DFT results

We ran LDA on rock salt ScN (-0.8% uniaxial strain along [110]) and found that its D(E) averaged from about 0.2 eV below to about 0.2 eV above E<sub>F</sub> is 0.035 states/eV per atom, its strain energy E<sub>s</sub> is 0.923 meV atom⁻¹ and its longitudinal stress in uniaxial tension (+) or compression (−) is -3.442 GPa.
As measured, FeB (Pnma) has an ordered moment of 1.1 μB (for Fe, 4 K, magnetisation). When β-FeB (#62) is calculated with vdW-DF-cx, the D(E) averaged from about 0.2 eV below to about 0.2 eV above E<sub>F</sub> is 0.811 states/eV per atom, the spin polarization near E<sub>F</sub> is -75.59 % and the maximum atom-resolved spin moment is 1.190 μ_B.
We ran WC on BaHg<sub>2</sub>As<sub>2</sub> (#139) (-1.2% uniaxial strain along [110]) and found that its D(E) averaged from about 0.2 eV below to about 0.2 eV above E<sub>F</sub> is 0.201 states/eV per atom, its strain energy E<sub>s</sub> is 0.618 meV atom⁻¹ and its longitudinal stress in uniaxial tension (+) or compression (−) is -0.645 GPa.
When Rb (Im-3m) is calculated with LDA, the D(E) averaged from about 0.2 eV below to about 0.2 eV above E<sub>F</sub> is 0.889 states/eV per atom and the average Fermi velocity is 7.049 10⁵ m/s.
When zirconium tantalum germanide (ZrTaGe2) (Pmm2) (-0.8% uniaxial strain along [010]) is calculated with r²SCAN, the D(E) averaged from about 0.2 eV below to about 0.2 eV above E<sub>F</sub> is 0.418 states/eV per atom.
When TiWCN (#160) (at 6 GPa) is calculated with WC, the D(E) averaged from about 0.2 eV below to about 0.2 eV above E<sub>F</sub> is 0.332 states/eV per atom and the average Fermi velocity is 6.346 10⁵ m/s.
We ran WC on PtPdNiSi (#26) and found that its D(E) averaged from about 0.2 eV below to about 0.2 eV above E<sub>F</sub> is 0.554 states/eV per atom.
We ran LDA (VWN) on fluorite-type NiSi<sub>2</sub> (-0.8% uniaxial strain along [001]) and found that its D(E) averaged from about 0.2 eV below to about 0.2 eV above E<sub>F</sub> is 0.291 states/eV per atom and its average Fermi velocity is 6.635 10⁵ m/s.
We ran optB86b-vdW on SnReS<sub>3</sub>Se (#156) (+2.4% uniaxial strain along [0001]) and found that its D(E) averaged from about 0.2 eV below to about 0.2 eV above E<sub>F</sub> is 0.513 states/eV per atom.
We ran PBEsol on Fe<sub>2</sub>NiPdB<sub>4</sub> (#6) and found that its D(E) averaged from about 0.2 eV below to about 0.2 eV above E<sub>F</sub> is 0.343 states/eV per atom, its spin polarization near E<sub>F</sub> is -22.61 % and its maximum atom-resolved spin moment is 0.465 μ_B.
When Ti2CuAl (Pmmm) (+1.5% shear strain between [001] and [100]) is calculated with PW91, the D(E) averaged from about 0.2 eV below to about 0.2 eV above E<sub>F</sub> is 1.013 states/eV per atom.
When Y<sub>2</sub>PCl<sub>2</sub>F (#47) is calculated with PBEsol, the D(E) averaged from about 0.2 eV below to about 0.2 eV above E<sub>F</sub> is 0.205 states/eV per atom.
We ran revPBE on SrNi<sub>2</sub>As<sub>2</sub> (#139) and found that its D(E) averaged from about 0.2 eV below to about 0.2 eV above E<sub>F</sub> is 0.541 states/eV per atom.
We ran r²SCAN on NbTi<sub>3</sub>Si<sub>4</sub> (#47) and found that its D(E) averaged from about 0.2 eV below to about 0.2 eV above E<sub>F</sub> is 0.579 states/eV per atom.
We ran r2SCAN+rVV10 on Fe4Pd2AlBi (R3m) and found that its D(E) averaged from about 0.2 eV below to about 0.2 eV above E<sub>F</sub> is 0.409 states/eV per atom, its spin polarization near E<sub>F</sub> is -20.42 % and its maximum atom-resolved spin moment is 3.070 μ_B.
We ran PBEsol on RbN<sub>2</sub> (#139) (+1.5% biaxial strain in the (100) plane) and found that its D(E) averaged from about 0.2 eV below to about 0.2 eV above E<sub>F</sub> is 0.655 states/eV per atom, its average Fermi velocity is 3.317 10⁵ m/s, its strain energy E<sub>s</sub> is 1.098 meV atom⁻¹ and its direction-averaged in-plane stress σ<sub>ip</sub> (positive for tension) is 0.618 GPa.
We ran PBE on body-centered cubic Ta (+3.38% shear strain between [110] and [001]) and found that its D(E) averaged from about 0.2 eV below to about 0.2 eV above E<sub>F</sub> is 1.368 states/eV per atom, its average Fermi velocity is 5.788 10⁵ m/s, its strain energy E<sub>s</sub> is 4.862 meV atom⁻¹ and its shear stress is 2.637 GPa.
When ordered IrPtGe<sub>0.5</sub>Si<sub>1.5</sub> (#6) (+2% biaxial strain in the (001) plane, other dimensions held) is calculated with PBE, the D(E) averaged from about 0.2 eV below to about 0.2 eV above E<sub>F</sub> is 0.160 states/eV per atom, the strain energy E<sub>s</sub> is 15.10 meV atom⁻¹ and the direction-averaged in-plane stress σ<sub>ip</sub> (positive for tension) is 7.616 GPa.
When WReS2Te2 (P-6m2) (at 6 GPa) is calculated with MS2, the D(E) averaged from about 0.2 eV below to about 0.2 eV above E<sub>F</sub> is 0.350 states/eV per atom.
When NiGe (Pm-3m) is calculated with LAK, the D(E) averaged from about 0.2 eV below to about 0.2 eV above E<sub>F</sub> is 0.455 states/eV per atom and the average Fermi velocity is 7.028 10⁵ m/s.
We ran PBE on V<sub>2</sub>HF (#115) and found that its D(E) averaged from about 0.2 eV below to about 0.2 eV above E<sub>F</sub> is 0.757 states/eV per atom, its average Fermi velocity is 2.102 10⁵ m/s and its spin polarization near E<sub>F</sub> is 24.34 %.
We ran PBEsol on ZrGeSi (C2/c) and found that its D(E) averaged from about 0.2 eV below to about 0.2 eV above E<sub>F</sub> is 0.321 states/eV per atom.
We ran PBEsol on ordered Hf<sub>1.5</sub>Zr<sub>1.5</sub>O (#5) (+2% biaxial strain in the (001) plane, other dimensions held) and found that its D(E) averaged from about 0.2 eV below to about 0.2 eV above E<sub>F</sub> is 0.682 states/eV per atom, its strain energy E<sub>s</sub> is 14.00 meV atom⁻¹ and its direction-averaged in-plane stress σ<sub>ip</sub> (positive for tension) is 6.477 GPa.
When WMo (Cmmm) (+1.5% biaxial strain in the (010) plane) is calculated with PW91, the D(E) averaged from about 0.2 eV below to about 0.2 eV above E<sub>F</sub> is 0.563 states/eV per atom, the average Fermi velocity is 7.511 10⁵ m/s and the direction-averaged in-plane stress σ<sub>ip</sub> (positive for tension) is 6.451 GPa.
We ran WC on NiB (P63/mmc) and found that its D(E) averaged from about 0.2 eV below to about 0.2 eV above E<sub>F</sub> is 0.549 states/eV per atom and its average Fermi velocity is 3.935 10⁵ m/s.
When LiAlNb<sub>2</sub>O<sub>6</sub> (#25) (at 8 GPa) is calculated with r²SCAN, the D(E) averaged from about 0.2 eV below to about 0.2 eV above E<sub>F</sub> is 0.315 states/eV per atom.
In the lab, Fe3Sn (P63/mmc) shows an ordered moment of 2.27 μB (D0_19, for Fe, 77 K). When Fe<sub>3</sub>Sn (#194) is calculated with revTPSS, the D(E) averaged from about 0.2 eV below to about 0.2 eV above E<sub>F</sub> is 0.586 states/eV per atom, the spin polarization near E<sub>F</sub> is -5.24 % and the maximum atom-resolved spin moment is 2.303 μ_B.
When MnAsTe<sub>3</sub> (#12) is calculated with r2SCAN+rVV10, the D(E) averaged from about 0.2 eV below to about 0.2 eV above E<sub>F</sub> is 0.303 states/eV per atom and the maximum atom-resolved spin moment is 3.384 μ_B.
We ran LDA on Se (#51) (+2.4% biaxial strain in the (100) plane) and found that its D(E) averaged from about 0.2 eV below to about 0.2 eV above E<sub>F</sub> is 0.488 states/eV per atom, its strain energy E<sub>s</sub> is 8.027 meV atom⁻¹ and its direction-averaged in-plane stress σ<sub>ip</sub> (positive for tension) is 2.385 GPa.
When SrAl<sub>2</sub>SnO<sub>6</sub> (#123) (at 8 GPa) is calculated with PBEsol, the D(E) averaged from about 0.2 eV below to about 0.2 eV above E<sub>F</sub> is 0.210 states/eV per atom.
When B2 RuAl (Pm-3m) is calculated with r²SCAN, the D(E) averaged from about 0.2 eV below to about 0.2 eV above E<sub>F</sub> is 0.757 states/eV per atom, the average Fermi velocity is 5.815 10⁵ m/s, the intraband plasma frequency ω<sub>p</sub> (isotropic average) is 8.038 eV and the direction-averaged ρλ is 5.543 10⁻¹⁶ Ω m².
When Sc<sub>3</sub>YN (#221) is calculated with r²SCAN, the D(E) averaged from about 0.2 eV below to about 0.2 eV above E<sub>F</sub> is 1.726 states/eV per atom.